{"compound": "ordered Cd0.5Hg0.5S0.5Se0.5", "space_group": "#160", "system": "(11-20) face, d_slab = 8.5 Å", "method": "HSE06", "calculated band gap [eV]": 1.91}
{"compound": "cubic perovskite CsSnI3", "method": "revTPSS", "calculated band gap [eV]": 0.47}
{"compound": "Hf6C5", "space_group": "C2/m", "system": "(110) surface, 4.7 Å film", "method": "PBE", "calculated band gap [eV]": 0.00}
{"compound": "Mg3P2", "space_group": "P-3m1", "system": "(10-11) surface, 12.5 Å film", "observed": "bulk Mg3P2 (Ia-3): band gap = 1.6 eV (approximate value)", "method": "PBE", "calculated band gap [eV]": 1.40}
{"compound": "ordered Mg0.75Zn0.125Cd0.125S", "space_group": "#2", "method": "r2SCAN", "calculated band gap [eV]": 2.21}
{"compound": "epsilon-MoO3", "observed": "MoO3 (orthorhombic alpha-MoO3, Pnma): band gap = 3.2 eV", "method": "HSEsol", "calculated band gap [eV]": 3.25}
{"compound": "Na3PN2O6", "space_group": "Imm2", "system": "(010) surface, 15.7 Å film", "method": "HSE06@PBE", "calculated band gap [eV]": 4.16}
{"compound": "Sc5InN6 (scandium indium nitride)", "space_group": "#65", "system": "(010) face, d_slab = 6.8 Å", "method": "PBE", "calculated band gap [eV]": 0.82}
{"compound": "MoSeTe", "space_group": "#160", "system": "sheet, N = 3 layers", "method": "PBE+D3(BJ)", "remark": "doubtful: the gap is so narrow that the bands may be crossed or inverted", "calculated band gap [eV]": 0.10}
{"compound": "beta-GaSe", "space_group": "P63/mmc", "system": "sheet, 1 layer", "observed": "GaSe (P63/mmc): band gap = 3.5 eV (film, doped, 1 layer, 77 K, scanning tunnelling spectroscopy)", "method": "PBE0@PBE", "calculated band gap [eV]": 3.59}
{"compound": "AuInAsCl", "space_group": "#31", "system": "(100) face, d_slab = 4.1 Å", "method": "PBE", "calculated band gap [eV]": 1.07}
{"compound": "Na3Cl2Br", "space_group": "#187", "system": "(11-20) face, d_slab = 8.0 Å", "method": "HSE06", "calculated band gap [eV]": 5.41}
{"compound": "TaNbC2", "space_group": "P4/mmm", "method": "RPBE", "calculated band gap [eV]": 0.00}
{"compound": "ordered Mg0.25Zn0.75Se", "space_group": "#215", "method": "PBEsol", "calculated band gap [eV]": 1.47}
{"compound": "In3PAs2", "space_group": "I-4m2", "system": "(100) surface, 6.4 Å film", "observed": "bulk In3PAs2 (alloy, F-43m): band gap = 0.7 eV (0 K, transmission edge and photoluminescence)", "method": "PBEsol", "calculated band gap [eV]": 0.38}
{"compound": "NaBiF4 (sodium bismuth fluoride)", "space_group": "#166", "method": "HSE06@PBE", "calculated band gap [eV]": 6.00}
{"compound": "beta-Si3N4", "system": "(0001) face, d_slab = 4.4 Å", "observed": "bulk Si3N4 (amorphous): band gap = 5.0 eV (stoichiometric)", "method": "HSE06@PBE", "calculated band gap [eV]": 2.61}
{"compound": "Th", "space_group": "#225", "observed": "band gap = 0 eV (a metal, no gap)", "method": "r2SCAN+rVV10", "calculated band gap [eV]": 0.00}
{"compound": "GaTaTe4 (gallium tantalum telluride)", "space_group": "#10", "system": "sheet, thickness 1 layer", "method": "LDA", "calculated band gap [eV]": 0.00}
{"compound": "Fe2PAsSe6", "space_group": "#8", "system": "sheet, N = 2 layers", "method": "rev-vdW-DF2", "remark": "doubtful", "calculated band gap [eV]": 0.00}
{"compound": "rhombohedral Bi", "space_group": "R-3m", "system": "(10-11) surface, 15.1 Å film", "observed": "bulk Bi (R-3m): smallest direct gap = 0.01 eV (0 K, L-point gap of a semimetal, indirect band overlap)", "method": "PBE", "calculated band gap [eV]": 0.00}
{"compound": "roquesite (CuInS2)", "system": "(110) face, d_slab = 3.9 Å", "observed": "bulk CuInS2 (I-42d): band gap = 1.39 eV (powder, diffuse reflectance)", "method": "r2SCAN", "calculated band gap [eV]": 1.62}
{"compound": "Cs2PtH6 (cesium platinum hydride)", "space_group": "#225", "method": "HSE06@PBE", "calculated band gap [eV]": 4.84}
{"compound": "CdCl2", "space_group": "R-3m", "observed": "band gap = 6.4 eV (single crystal, near-normal-incidence reflectance)", "method": "HSE06", "calculated band gap [eV]": 4.62}